Calculated properties

With r2SCAN+rVV10, we obtain for RbLiBeI4 [P21/m] a mean atomic volume of 35.7 Å³ per atom. With DFT (r2SCAN), we obtain for tetragonal Pd9TiV2 [P4/mmm] a mean atomic volume of 14.7 Å³ per atom. With r2SCAN+rVV10, we obtain for Ba4Bi6Se13 [P21/m] a mean atomic volume of 30.8 Å³ per atom. Calculations on cubic Cu5FeO8 [F-43m] with r2SCAN+U yield a mean atomic volume of 10.0 Å³ per atom. In the lab, F5Pt (P21/c) shows a volume of 14.00 Å³/atom (293 K, diffraction). With r2SCAN+rVV10, we obtain for monoclinic F5Pt [C2/c] a mean atomic volume of 12.5 Å³ per atom. With r2SCAN+rVV10, we obtain for KLi2AgBr4 [I-42m] a mean atomic volume of 30.4 Å³ per atom. Calculations on orthorhombic KPdSe3U [Cmcm] with r2SCAN+rVV10 yield a mean atomic volume of 25.5 Å³ per atom. Calculations on SrCaZrTiO6 [F-43m] with DFT (r2SCAN) yield a mean atomic volume of 12.8 Å³ per atom. With DFT (r2SCAN), we obtain for tetragonal Ba4Ir [I4_1/amd] a mean atomic volume of 48.0 Å³ per atom. Calculations on tetragonal Au6CaZn [P4/mmm] with DFT (r2SCAN) yield a mean atomic volume of 20.1 Å³ per atom. Calculations on monoclinic Ca3O12SrTi4 [Pm] with DFT (r2SCAN) yield a mean atomic volume of 11.4 Å³ per atom. Calculations on Sc4GeAsS2 [P2/m] with DFT (r2SCAN) yield a mean atomic volume of 19.3 Å³ per atom. Calculations on monoclinic BiLi3MnO6 [C2] with r2SCAN+U yield a mean atomic volume of 10.8 Å³ per atom. With r2SCAN+rVV10, we obtain for monoclinic C15H18O2S [P2_1] a mean atomic volume of 9.3 Å³ per atom. With r2SCAN+U, we obtain for orthorhombic Cu2ErGaO7Sr2 [Ima2] a mean atomic volume of 12.9 Å³ per atom. Calculations on monoclinic CsI4MgRb [P2_1/m] with r2SCAN+rVV10 yield a mean atomic volume of 45.5 Å³ per atom. With r2SCAN+U, we obtain for monoclinic CuF6PbPd [C2] a mean atomic volume of 15.8 Å³ per atom. Calculations on Ca2MnPd7P3 [I-4m2] with DFT (r2SCAN) yield a mean atomic volume of 16.8 Å³ per atom. With DFT (r2SCAN), we obtain for Y4Rh3Pd [P4/mmm] a mean atomic volume of 20.3 Å³ per atom. Calculations on monoclinic AuS2Se3Sn6 [C2/m] with r2SCAN+rVV10 yield a mean atomic volume of 24.7 Å³ per atom. With DFT (r2SCAN), we obtain for YZrRhIr [P4mm] a mean atomic volume of 19.0 Å³ per atom. With DFT (r2SCAN), we obtain for rhombohedral BaCa8Sr6 [R-3] a mean atomic volume of 50.3 Å³ per atom. Calculations on tetragonal IK2NaO [P4/mmm] with r2SCAN+rVV10 yield a mean atomic volume of 26.3 Å³ per atom. Calculations on tetragonal MgRh4 [I4/m] with DFT (r2SCAN) yield a mean atomic volume of 14.1 Å³ per atom. With DFT (r2SCAN), we obtain for tetragonal Ba4O10Pu3 [I4/mmm] a mean atomic volume of 17.6 Å³ per atom. Calculations on BaSrHg4 [P6/mmm] with DFT (r2SCAN) yield a mean atomic volume of 30.6 Å³ per atom. Calculations on monoclinic CrCs3Sc2Se6 [C2/m] with r2SCAN+rVV10 yield a mean atomic volume of 27.8 Å³ per atom. Calculations on Ba2HgO2Br2 [C2/m] with r2SCAN+rVV10 yield a mean atomic volume of 25.9 Å³ per atom. With DFT (r2SCAN), we obtain for hexagonal Co3LaSi2 [P6/mmm] a mean atomic volume of 14.2 Å³ per atom. Calculations on orthorhombic Ni2Pt5Zn [Pbam] with DFT (r2SCAN) yield a mean atomic volume of 14.0 Å³ per atom. With DFT (r2SCAN), we obtain for Sc5Hf3As8 [R-3m] a mean atomic volume of 20.1 Å³ per atom. Calculations on triclinic CoNiO12V4 [P1] with r2SCAN+U yield a mean atomic volume of 13.2 Å³ per atom.